DFT results

MoPt2 (Immm), +1% biaxial strain in the (010) plane | MEAM (force field) | volume 15.0 Å³/atom; vs lab value: unstrained MoPt2 (Immm): volume 14.77 Å³/atom (diffraction)
Al8 C2 O1 S7 (No. 8), (010) biaxial strain, ε = +0.75% | HSE06 | volume 18.8 Å³/atom
O1 Pt1 (No. 216) | r2SCAN | volume 14.6 Å³/atom; vs lab value: O1 Pt1 (P42/mmc): volume 12.34 Å³/atom (diffraction)
Mg2 Pb3 Se5 (No. 166) | r2SCAN | volume 25.8 Å³/atom
C1 Si5 (No. 21), (010) biaxial strain, ε = +1.5% | GFN1-xTB (tight binding) | volume 18.1 Å³/atom
C5FeS5 (C2/c), at 2 GPa | r2SCAN+rVV10 | volume 19.3 Å³/atom
NbS (P-6m2), +1.5% biaxial strain in the (0001) plane | HSE06 | volume 15.6 Å³/atom; vs lab value: unstrained NbS (P-6m2): volume 15.55 Å³/atom (diffraction)
Ga3Al3N5Sb (Pmm2) | PBEsol | volume 13.8 Å³/atom
Cd1 S6 Zn5 (No. 146), +1.5% [112̄0] uniaxial strain | Stillinger-Weber (force field) | volume 20.7 Å³/atom
W16AgAu (C2/m) | PET-MAD-S 1.6 (machine-learned potential) | volume 16.1 Å³/atom
As3 Hf1 La1 Zn1 (No. 11), +2.4% [001] uniaxial strain | r2SCAN | volume 23.1 Å³/atom
B-Ta₂O₅ (No. 15), (001) biaxial strain, ε = +1.5% | PBEsol | volume 12.2 Å³/atom; vs lab value: unstrained Ta2O5 (Pmmm): volume 12.73 Å³/atom (diffraction)
1T-SiTe₂ (No. 164), +2.4% [11̄00] uniaxial strain | HSE06+D3(BJ) | volume 25.6 Å³/atom
Sr2Ca3Pt2 (C2/m) | PET-OMat-S (machine-learned potential) | volume 31.6 Å³/atom
MoIr2Co (Cmcm), -0.75% biaxial strain in the (001) plane | SG4 | volume 13.1 Å³/atom
In2 P4 Pb3 Zn2 (No. 164) | PBEsol | volume 22.4 Å³/atom